DFT results

Crystal & Space group & Case & Method & Remark & Result & measured \\
\hline
tetragonal CoCuInAl & No. 99 & - & PET-OMat-S (machine-learned potential) & - & elastic constant C44 58.83 GPa; Poisson's ratio (Hill average) 0.314; longitudinal speed of sound in a polycrystal 4.808 km/s; transverse speed of sound in a polycrystal 2.504 km/s; elastic Debye temperature 343.3 K & - \\
PtCu2O4 & I41/a & - & PET-MAD-S 1.6 (machine-learned potential) & - & elastic constant C44 28.35 GPa; Poisson's ratio (Hill average) 0.340; longitudinal speed of sound in a polycrystal 4.728 km/s; transverse speed of sound in a polycrystal 2.329 km/s; elastic Debye temperature 353.1 K & - \\
rhombohedral CdZn2Sc2O6 & No. 160 & - & MACE-MPA-0+D3(BJ) (machine-learned potential) & - & elastic constant C44 22.94 GPa; Poisson's ratio (Hill average) 0.378; longitudinal speed of sound in a polycrystal 5.982 km/s; transverse speed of sound in a polycrystal 2.646 km/s; elastic Debye temperature 377.9 K & - \\
tetragonal NbP (niobium monophosphide) & No. 109 & - & DFT (PBE) & - & elastic constant C44 105.7 GPa; Poisson's ratio (Hill average) 0.257; longitudinal speed of sound in a polycrystal 7.204 km/s; transverse speed of sound in a polycrystal 4.118 km/s; elastic Debye temperature 540.8 K & C44 = 109 GPa (tetragonal non-centrosymmetric, single crystal, 77 K, ultrasound pulse-echo) \\
rhombohedral Y4AlN5 & No. 166 & - & PET-MAD-S 1.6 (machine-learned potential) & - & elastic constant C44 111.7 GPa; Poisson's ratio (Hill average) 0.265; longitudinal speed of sound in a polycrystal 7.109 km/s; transverse speed of sound in a polycrystal 4.018 km/s; elastic Debye temperature 560.1 K & - \\
trigonal FeGe2SeTe2 & No. 156 & - & MACE-MPA-0 (machine-learned potential) & not the ground state & elastic constant C44 6.70 GPa; Poisson's ratio (Hill average) 0.376; longitudinal speed of sound in a polycrystal 2.966 km/s; transverse speed of sound in a polycrystal 1.321 km/s; elastic Debye temperature 154.8 K & - \\
rhombohedral Hg2SeTe & No. 160 & - & PET-OMat-S (machine-learned potential) & - & elastic constant C44 12.76 GPa; Poisson's ratio (Hill average) 0.325; longitudinal speed of sound in a polycrystal 2.730 km/s; transverse speed of sound in a polycrystal 1.391 km/s; elastic Debye temperature 143.3 K & - \\
hexagonal tungsten silicide & - & - & SevenNet-0 (machine-learned potential) & - & elastic constant C44 45.38 GPa; Poisson's ratio (Hill average) 0.411; longitudinal speed of sound in a polycrystal 5.292 km/s; transverse speed of sound in a polycrystal 2.059 km/s; elastic Debye temperature 290.7 K & WSi2 (I4/mmm): Poisson's ratio = 0.14, Debye temperature = 625 K (single crystal, from elastic constants, from pulse-echo elastic constants at room temperature) \\
rhombohedral TiAl2NbCo8 & No. 160 & - & MACE-MPA-0 (machine-learned potential) & - & elastic constant C44 62.65 GPa & - \\
NaAgTa2O6 & R3 & - & MACE-MPA-0 (machine-learned potential) & - & elastic constant C44 56.95 GPa; Poisson's ratio (Hill average) 0.279; longitudinal speed of sound in a polycrystal 5.387 km/s; transverse speed of sound in a polycrystal 2.980 km/s; elastic Debye temperature 427.3 K & - \\
fcc yttrium & - & - & DFT (PBE) & - & elastic constant C44 31.30 GPa & - \\
SiGe & P3m1 & - & MACE-MPA-0 (machine-learned potential) & - & elastic constant C44 40.18 GPa & - \\
trigonal CdZn3S2Se2 & No. 156 & - & SevenNet-l3i5 (machine-learned potential) & - & elastic constant C44 16.97 GPa; Poisson's ratio (Hill average) 0.344; longitudinal speed of sound in a polycrystal 4.231 km/s; transverse speed of sound in a polycrystal 2.062 km/s; elastic Debye temperature 241.4 K & - \\
fcc elemental ruthenium & - & - & DFT (r2SCAN) & - & elastic constant C44 256.4 GPa; Poisson's ratio (Hill average) 0.256; longitudinal speed of sound in a polycrystal 6.904 km/s; transverse speed of sound in a polycrystal 3.953 km/s; elastic Debye temperature 548.3 K & Ru (hcp, P63/mmc): Poisson's ratio = 0.25 (298 K, annealed), longitudinal speed of sound = 6534 m/s, transverse speed of sound = 3740 m/s; Ru (hexagonal, P63/mmc): Debye temperature = 600 K \\
wurtzite InP & P63mc & - & GFN1-xTB (tight binding) & - & elastic constant C44 20.38 GPa & - \\
tetragonal Ti4CrN5 & No. 87 & - & SevenNet-l3i5 (machine-learned potential) & - & elastic constant C44 91.34 GPa; Poisson's ratio (Hill average) 0.311; longitudinal speed of sound in a polycrystal 8.543 km/s; transverse speed of sound in a polycrystal 4.476 km/s; elastic Debye temperature 704.4 K & - \\
hexagonal Li2MgPb & No. 194 & - & PW91 & - & elastic constant C44 13.54 GPa; Poisson's ratio (Hill average) 0.201; longitudinal speed of sound in a polycrystal 3.526 km/s; transverse speed of sound in a polycrystal 2.157 km/s; elastic Debye temperature 247.8 K & - \\
rhombohedral InAlNSb & No. 160 & - & PET-OMat-S (machine-learned potential) & - & elastic constant C44 22.61 GPa; Poisson's ratio (Hill average) 0.339; longitudinal speed of sound in a polycrystal 4.221 km/s; transverse speed of sound in a polycrystal 2.085 km/s; elastic Debye temperature 248.1 K & - \\
tetragonal Ba2PbZr3O9 & No. 123 & - & SevenNet-0 (machine-learned potential) & - & elastic constant C44 67.27 GPa; Poisson's ratio (Hill average) 0.281; longitudinal speed of sound in a polycrystal 6.298 km/s; transverse speed of sound in a polycrystal 3.476 km/s; elastic Debye temperature 465.2 K & - \\
tetragonal CoAlCu2 & No. 99 & - & EAM (force field) & doubtful: it relaxed to a cell whose proportions differ from the given one's by over 8% & elastic constant C44 74.11 GPa; Poisson's ratio (Hill average) 0.365 & - \\
La2PbZrO6 & R-3 & - & SevenNet-l3i5 (machine-learned potential) & - & elastic constant C44 34.22 GPa; Poisson's ratio (Hill average) 0.310; longitudinal speed of sound in a polycrystal 4.575 km/s; transverse speed of sound in a polycrystal 2.402 km/s; elastic Debye temperature 311.2 K & - \\
TiN & Fm-3m & on the lattice of HfN & DFT (PBEsol) & - & elastic constant C44 135.3 GPa; Poisson's ratio (Hill average) 0.145; longitudinal speed of sound in a polycrystal 7.522 km/s; transverse speed of sound in a polycrystal 4.846 km/s; elastic Debye temperature 705.5 K & unstrained TiN (Fm-3m): Poisson's ratio = 0.19 (polycrystal, 298 K), longitudinal speed of sound = 9.4 km/s (Brillouin scattering), transverse speed of sound = 5.72 km/s (Brillouin scattering), Debye temperature = 650 K; unstrained TiN (cubic, Fm-3m): C44 = 163 GPa \\
InCuGa2O4 & P-6m2 & - & DFT (PBEsol) & - & elastic constant C44 36.98 GPa; Poisson's ratio (Hill average) 0.308; longitudinal speed of sound in a polycrystal 6.035 km/s; transverse speed of sound in a polycrystal 3.176 km/s; elastic Debye temperature 464.2 K & - \\
TaRuCoIn & P4mm & - & PET-OMat-S (machine-learned potential) & - & elastic constant C44 76.30 GPa; Poisson's ratio (Hill average) 0.316; longitudinal speed of sound in a polycrystal 4.653 km/s; transverse speed of sound in a polycrystal 2.411 km/s; elastic Debye temperature 320.6 K & - \\